CHGNet 0.3.0 (machine-learned potential) gives vacancy-ordered double perovskite Cs2SnCl6 (under biaxial strain of -2% in the (001) plane) a mean atomic volume of 34.4 Å³/atom. Measurements on unstrained Cs2SnCl6 (Fm-3m) find a volume of 30.77 Å³/atom (diffraction).

optB88-vdW gives KLaPdO3 (C2/m, #12) (under biaxial strain of -0.8% in the (010) plane) a calculated Eg (direct) of 0.762 eV.

LDA predicts that Na2GeO3 (Cmc2_1, #36) (remark: doubtful: it includes the strain energy of another functional's geometry) has a ΔEf of -2.02 eV per atom.

r²SCAN predicts that Ag2NiV3O8 (R-3m, #166) has a magnetization M of 0.36 Bohr magnetons per atom.

GGA-PBE gives TaNb2BiO10 (Amm2) (on the lattice of TaNb2VO10) an electron effective mass m* of 0.98 mₑ.

rev-vdW-DF2 predicts that CuGeO2 (P4/nmm, #129) has a D_calc of 5.212 g/cm^3, an average nearest-neighbor distance ⟨dNN⟩ of 1.968 Å, an a of 3.743 Å, a c of 7.647 Å and an average distance from the Cu site to its 4 nearest neighbors of 1.915 Å.

GW (G0W0 from LDA) gives HfSnS2Se2 (P3m1, #156) (under biaxial strain of -1.2% in the (0001) plane) a calculated bandgap of 0.93 eV.

PET-OMat-S (machine-learned potential) predicts that In4Ga3As3Sb4 (Cm) has a polycrystalline shear modulus in the Voigt-Reuss-Hill approximation of 24.66 GPa, an E_VRH of 62.33 GPa, a νH of 0.264, a HV (empirical estimate) of 3.724 GPa, a longitudinal sound velocity vl (polycrystalline) of 3.794 km/s and a transverse wave speed cT in a polycrystalline solid of 2.149 km/s.

PET-OMAD-S (machine-learned potential) gives SnWS5 (I4mm) a mean atomic volume of 29.4 Å³/atom.

PET-OMat-S+D3(BJ) (machine-learned potential) gives orthorhombic La2TiO5 (+2.4% [100] uniaxial strain, lateral dimensions fixed) a strain energy of 4.672 meV per atom and a σ_uniaxial (tensile > 0) of 3.969 GPa.

LDA gives Ni3Zn (Pm-3m) (on the lattice of Ni3Si) a Debye temperature from elastic constants of 466.5 K.

BLYP predicts that Ta2W2Mo3 (C2/m, #12) (under biaxial strain of -2.4% in the (001) plane) has a DOS within ~0.2 eV of EF of 0.494 states/eV per atom.